{"formula": "ScNiIn2", "sg": "Cmcm", "xc": "r²SCAN", "remark": "metallic, and in good metals electrons carry most of the heat", "K/μ": 2.19, "compressional wave velocity [km s⁻¹]": 4.64, "shear-wave speed cs [km s⁻¹]": 2.47, "vm [km s⁻¹]": 2.76, "θ_Debye [K]": 308, "minimum lattice thermal conductivity [W/m·K]": 0.75}
{"formula": "NiRu5", "sg": "Amm2", "xc": "r²SCAN", "remark": "metallic, and in good metals electrons carry most of the heat", "K/μ": 1.93, "compressional wave velocity [km s⁻¹]": 6.71, "shear-wave speed cs [km s⁻¹]": 3.71, "vm [km s⁻¹]": 4.14, "θ_Debye [K]": 523, "minimum lattice thermal conductivity [W/m·K]": 1.4}
{"formula": "Ru2TaIn", "sg": "Fm-3m", "xc": "r²SCAN", "K/μ": 1.95, "compressional wave velocity [km s⁻¹]": 5.58, "shear-wave speed cs [km s⁻¹]": 3.08, "vm [km s⁻¹]": 3.43, "θ_Debye [K]": 407, "minimum lattice thermal conductivity [W/m·K]": 1.0}
{"formula": "Sm2Mn12P7", "sg": "P-6", "xc": "r²SCAN", "remark": "metallic, and in good metals electrons carry most of the heat", "K/μ": 1.18, "compressional wave velocity [km s⁻¹]": 5.41, "shear-wave speed cs [km s⁻¹]": 3.41, "vm [km s⁻¹]": 3.75, "θ_Debye [K]": 459, "minimum lattice thermal conductivity [W/m·K]": 1.1}
{"formula": "LuAuSn", "sg": "F-43m", "observed": "mean speed of sound = 2.217 km/s (polycrystal)", "xc": "r²SCAN", "K/μ": 1.92, "compressional wave velocity [km s⁻¹]": 3.78, "shear-wave speed cs [km s⁻¹]": 2.10, "vm [km s⁻¹]": 2.34, "θ_Debye [K]": 241, "minimum lattice thermal conductivity [W/m·K]": 0.53}
{"formula": "Sr3Te4O11", "sg": "P-1", "xc": "r²SCAN", "K/μ": 1.76, "compressional wave velocity [km s⁻¹]": 3.68, "shear-wave speed cs [km s⁻¹]": 2.09, "vm [km s⁻¹]": 2.33, "θ_Debye [K]": 271, "minimum lattice thermal conductivity [W/m·K]": 0.67}
{"formula": "Ti2Ta5", "sg": "I4/mmm", "xc": "r²SCAN", "remark": "metallic, and in good metals electrons carry most of the heat", "K/μ": 3.22, "compressional wave velocity [km s⁻¹]": 4.16, "shear-wave speed cs [km s⁻¹]": 1.95, "vm [km s⁻¹]": 2.19, "θ_Debye [K]": 250, "minimum lattice thermal conductivity [W/m·K]": 0.65}
{"formula": "Nb2NiRh", "sg": "P4/mmm", "xc": "r²SCAN", "remark": "metallic, and in good metals electrons carry most of the heat", "K/μ": 3.34, "compressional wave velocity [km s⁻¹]": 5.62, "shear-wave speed cs [km s⁻¹]": 2.60, "vm [km s⁻¹]": 2.93, "θ_Debye [K]": 355, "minimum lattice thermal conductivity [W/m·K]": 1.0}
{"formula": "GaGe4V20S40", "sg": "I-4", "xc": "r²SCAN", "K/μ": 1.43, "compressional wave velocity [km s⁻¹]": 5.82, "shear-wave speed cs [km s⁻¹]": 3.50, "vm [km s⁻¹]": 3.87, "θ_Debye [K]": 440, "minimum lattice thermal conductivity [W/m·K]": 1.0}
{"formula": "Y2ScMgC", "sg": "P4/mmm", "xc": "r²SCAN", "remark": "metallic, and in good metals electrons carry most of the heat", "K/μ": 1.45, "compressional wave velocity [km s⁻¹]": 6.17, "shear-wave speed cs [km s⁻¹]": 3.70, "vm [km s⁻¹]": 4.09, "θ_Debye [K]": 428, "minimum lattice thermal conductivity [W/m·K]": 0.93}
{"formula": "YAgTe2", "sg": "P-42_1m", "xc": "r2SCAN+rVV10", "K/μ": 2.05, "compressional wave velocity [km s⁻¹]": 3.49, "shear-wave speed cs [km s⁻¹]": 1.90, "vm [km s⁻¹]": 2.12, "θ_Debye [K]": 204, "minimum lattice thermal conductivity [W/m·K]": 0.43}
{"formula": "C15H11NO", "sg": "P-1", "xc": "r2SCAN+rVV10", "K/μ": 2.45, "compressional wave velocity [km s⁻¹]": 3.75, "shear-wave speed cs [km s⁻¹]": 1.93, "vm [km s⁻¹]": 2.16, "θ_Debye [K]": 308, "minimum lattice thermal conductivity [W/m·K]": 0.97}
{"formula": "Lu5Ru2O12", "sg": "C2/m", "xc": "r²SCAN", "K/μ": 2.16, "compressional wave velocity [km s⁻¹]": 5.74, "shear-wave speed cs [km s⁻¹]": 3.07, "vm [km s⁻¹]": 3.43, "θ_Debye [K]": 442, "minimum lattice thermal conductivity [W/m·K]": 1.2}
{"formula": "Y6RhSn2", "sg": "P-62m", "xc": "r²SCAN", "remark": "metallic, and in good metals electrons carry most of the heat", "K/μ": 2.89, "compressional wave velocity [km s⁻¹]": 4.00, "shear-wave speed cs [km s⁻¹]": 1.95, "vm [km s⁻¹]": 2.19, "θ_Debye [K]": 215, "minimum lattice thermal conductivity [W/m·K]": 0.48}
{"formula": "MgHf3Pd4", "sg": "P4/mmm", "xc": "r²SCAN", "remark": "metallic, and in good metals electrons carry most of the heat", "K/μ": 4.19, "compressional wave velocity [km s⁻¹]": 4.01, "shear-wave speed cs [km s⁻¹]": 1.71, "vm [km s⁻¹]": 1.93, "θ_Debye [K]": 220, "minimum lattice thermal conductivity [W/m·K]": 0.61}
{"formula": "Ba3Bi2FeO9", "sg": "P-3m1", "xc": "r2SCAN+U", "remark": "metallic, and in good metals electrons carry most of the heat", "K/μ": 1.77, "compressional wave velocity [km s⁻¹]": 5.54, "shear-wave speed cs [km s⁻¹]": 3.14, "vm [km s⁻¹]": 3.50, "θ_Debye [K]": 423, "minimum lattice thermal conductivity [W/m·K]": 1.1}